Compound, Symmetry, Case, Functional, Remark, Result, lab value
Nb3Co4Al5, Pm, -, GGA-PBEsol, -, volume 14 Å^3/atom, -
Sc4Sb4SeS5Te6, -, sheet, PET-OMat-S (machine-learned potential), -, mixing enthalpy ΔH_mix with respect to Sc2Sb2Se3Te3 and Sc2Sb2S3Te3 in the same 2D structure -3.971 meV/atom, -
Pb2SnSe2Te, Imm2, -, GGA-PBE, doubtful: the gap is so narrow that the bands may be crossed or inverted, computed lowest direct bandgap 0.115 eV, -
ordered In0.25Ga0.75As, Amm2, "neutral gallium vacancy (VGa) (site 2 of 2), 32-atom cell", PBE+D3(BJ), -, computed HOMO-LUMO gap 0.000 eV, -
Ba2YInTe5, P21, "selenium on the tellurium site (SeTe) (next to 2 Y), 1 in 20", HSE06@PBE, -, computed widest gap in the density of states around EF 1.448 eV; computed HOMO-LUMO gap 1.448 eV, "undoped Ba2YInTe5 (Cmc21): band gap = 1.36 eV (powder, diffuse reflectance)"
HfSSe, P2/m, -, HSE06@PBE, -, computed lowest direct bandgap 1.466 eV, -
RhIrO4, Cmmm, -, MACE-MPA-0 (machine-learned potential), -, volume 11 Å^3/atom, -
SnGe3Si8, P3m1, "neutral Ge vacancy (site 2 of 3), 36-atom cell, from the pure elements", GGA-PBEsol, -, formation energy E_f 3.0 eV, -
Al2ZrO5, Cmcm, -, GGA-PBEsol, -, electron band mass 1.49 m_e, -
MnFe2Ni9, P4/mmm, -, vdW-DF-C09, -, electronic density of states near the Fermi level (within about 0.4 eV) 0.850 states/eV per atom; near-EF spin polarization -31.19 %; maximum spin magnetic moment on a single atom 3.195 Bohr magnetons, -
MoO3, Pm-3m, "neutral Cu interstitial, 32-atom cell, O-rich", r²SCAN, -, formation energy E_f 0.0 eV, -
Hf3Si2, P4/mbm, "(100) surface, 3.5 Å film", r²SCAN, -, computed Eg 0.0 eV, -
arsenic, Cmce, -, rSCAN, -, computed Eg 0.0 eV, band gap = 0.29 eV (quoted from a scanning tunnelling study)
dicesium trisulfide, Cmc21, "(100) face, 11.4 Å film", r²SCAN, -, surface energy per unit area 0.2 J/m², -
As2S2Te, I41md, -, rev-vdW-DF2, -, volume 26 Å^3/atom, -
NiCu2, Fm-3m, "(110) surface, 5.6 Å film", r2SCAN+rVV10, -, computed Eg 0.0 eV, -
Ac2O2BrCl, P4mm, -, PBE0, doubtful: it includes the strain energy of another functional's geometry, "E_mix (ref. AcOCl and AcOBr, both P4/nmm) 4.904 meV/atom", -
Ru2FePb, Fm-3m, "(110) surface, 4.4 Å film", GGA-PBEsol, -, computed Eg 0.0 eV, -
Nb3CN2, Amm2, "(010) face, 18.3 Å film", GGA-PBEsol, -, surface energy per unit area 3.4 J/m², -
germanium monoarsenide, P4/mmm, -, MACE-MPA-0 (machine-learned potential), -, Voigt–Reuss–Hill shear modulus 42.15 GPa; Hill-averaged Young's modulus 105.6 GPa; enthalpy of mixing ΔH_mix with respect to pure Pm-3m germanium and Pm-3m arsenic -58.57 meV/atom, -
CoNiIrSi6, Imm2, -, PET-OMat-S (machine-learned potential), -, bulk modulus B0 169 GPa, -
TaWS4, Cm, "sheet, 2 layers", GGA-PBE, -, electronic density of states near the Fermi level (within about 0.2 eV) 0.295 states/eV per atom, -
Ni2Al5, P63/mmc, "neutral aluminum vacancy (VAl) (next to 8 Al and 3 Ni), 28-atom cell", GGA-PBE, -, electronic density of states near the Fermi level (within about 0.4 eV) 0.334 states/eV per atom, -
ordered Si2.5Ge1.5C, I-4m2, -, PET-OMAD-S (machine-learned potential), without LO-TO splitting, top zone-centre optical mode 613 1/cm, -
RbO, Immm, "(100) face, 6.2 Å film", HSE06@PBE, -, computed Eg 2.3 eV, -
LaYNb2O8, C2, "neutral La interstitial, 24-atom cell, from the pure elements", GGA-PBE, -, formation energy E_f 3.7 eV, -
K6NbSbSe8, R3, -, GGA-PBE, doubtful: it includes the strain energy of another functional's geometry, "E_mix (ref. K3SbSe4 and K3NbSe4, both R3c) -3.396 meV/atom", -
TaSiC2, R3m, "nitrogen on the carbon site (NC) (next to 3 Si and 1 Ta), 1 in 14", PET-MAD-S 1.6 (machine-learned potential), -, substitution energy -1.1 eV, -
La3YO6, P3m1, "neutral lanthanum vacancy (VLa) (site 1 of 3), 40-atom cell, from the pure elements", r2SCAN+rVV10, -, formation energy E_f 13.5 eV, -
Ge4S2SeTe, Cm, "(010) surface, 7.9 Å film", GGA-PBE, -, electron affinity χ 4.1 eV, -
CdAlInO4, Imma, -, GGA-PBE, -, volume 13 Å^3/atom, -
ordered Sn0.5Ge0.5O2, P21/c, "(010) face, 4.7 Å film", HSE06@PBE, -, computed Eg 3.5 eV, -